First-principles data

Zr2Hf2GeO10 (R-3m, No. 166) by AM05 (remark: doubtful: it includes the strain energy of another functional's geometry) => ΔE_f -2.99 eV atom⁻¹
GaHgTe2 (P-6m2, No. 187) by PBE+D3(BJ) => average DOS within approximately ±0.2 eV of the Fermi level 0.212 states/eV per atom
WZ gallium arsenide by DFT-PBEsol => arithmetic mean of the Voigt and Reuss shear moduli 40.99 GPa, E_Hill 103.1 GPa, elastic constant C11 131.1 GPa, elastic constant C12 47.16 GPa, elastic constant C13 31.86 GPa; vs experiment: GaAs (F-43m): shear modulus 46.6 GPa, Young's modulus 117 GPa
sodium cobalt silicate (C2/m, No. 12) by DFT-PBE (remark: doubtful: the gap is so narrow that the bands may be inverted) => CBM effective mass 3.07 m_e
AlPd4TiI2 (Imm2, No. 44), (001) in-plane biaxial strain of -1.2% by PBE+D3(BJ) => a-axis lattice constant 3.806 Å, cell parameter along the b axis 4.004 Å, cell length c 20.86 Å, theoretical density 7.882 g/cm3, mean nearest-neighbour distance 2.658 Å, minimum distance from Pd to its nearest neighbors 2.526 Å
nickel phosphorus trisulfide (C2/m, No. 12), (001) in-plane biaxial strain of -1% by rev-vdW-DF2 (remark: doubtful) => CBM effective mass 1.07 m_e
ordered Mg2Sn0.5Si0.5O4 (F-43m, No. 216) by PBE0 => theoretical electronic band gap 5.71 eV
rocksalt gallium nitride (Fm-3m, No. 225) by PET-OMat-S (machine-learned potential) (remark: without LO-TO splitting) => top zone-centre optical mode 205 1/cm; vs experiment: GaN (F-43m): highest zone-centre phonon 552 cm⁻¹
alpha-cristobalite silica (P41212, No. 92), uniaxial strain ε = -1.2% along [100] by DFT (r2SCAN) => average volume per atom 14.2 Å3/atom; vs experiment: unstrained SiO2 (P41212): volume 14.36 Å³/atom (301 K, diffraction)
6H-silicon carbide, (0001) in-plane biaxial strain of +2% by PET-OMat-S+D3(BJ) (machine-learned potential) => average volume per atom 10.6 Å3/atom; vs experiment: unstrained SiC (6-layer polytype, P63mc): volume 10.36 Å³/atom (diffraction)
theta-alumina (C2/m, No. 12) by PET-OMAD-S (machine-learned potential) => average volume per atom 9.4 Å3/atom; vs experiment: volume 9.37 Å³/atom (diffraction)
ordered PbSe0.75Te0.25 (P4mm, No. 99) by hybrid DFT (HSE06) => theoretical direct band gap 0.678 eV
AlGa2P2Sb (P3m1, No. 156) by BLYP (remark: doubtful: it includes the strain energy of another functional's geometry) => ΔE_f -0.38 eV atom⁻¹
ordered Sn0.5Ge0.5 (R-3m, No. 166) by DFT (r2SCAN) => average DOS within approximately ±0.2 eV of the Fermi level 0.137 states/eV per atom
ordered Cd0.6Hg0.4S0.6Se0.4 (R3m, No. 160), -1.5% (0001) biaxial strain, out-of-plane dimension fixed by DFT-PBE => energy difference ΔE with respect to the unstrained lattice 4.507 meV atom⁻¹, avg. in-plane stress (+ = tension) -1.784 GPa
Ti2AgLaO6 (P4/mmm, No. 123) by SCAN (remark: doubtful) => hole effective mass (harmonic mean over directions) 1.507 m_e